Simulation summary

compound; space group; case; functional; DFT-LDA atomic volume [Å³/atom]; energy of formation ΔEf (DFT-LDA) [eV/atom]; expt.
cubic KTl2; Fd-3m; compare: structure; LDA; 31.05; -0.119; -
cubic SrTl3; Pm-3m; compare: mixture; LDA; 27.62; -0.337; -
LiCu2Si; Fm-3m; compare: elements; LDA; 11.04; -0.275; volume = 12.04 Å³/atom (diffraction)
tetragonal CuGe2P2; I4_1/amd; compare: mixture; LDA; 18.67; -0.051; -
tetragonal MgGa3Ge; P4/nmm; compare: mixture; LDA; 18.11; -0.014; -
Cr5B3; I4/mcm; compare: mixture; LDA; 8.71; -0.464; volume = 9.91 Å³/atom (diffraction), formation enthalpy = -248.9 kJ/mol, or -0.3225 eV/atom (tetragonal, 298 K)
PdBi2; I4/mmm; compare: structure; LDA; 23.50; -0.222; volume = 24.46 Å³/atom (diffraction)
cubic Na2Sn2O3; I2_13; compare: mixture; LDA; 15.36; -1.594; -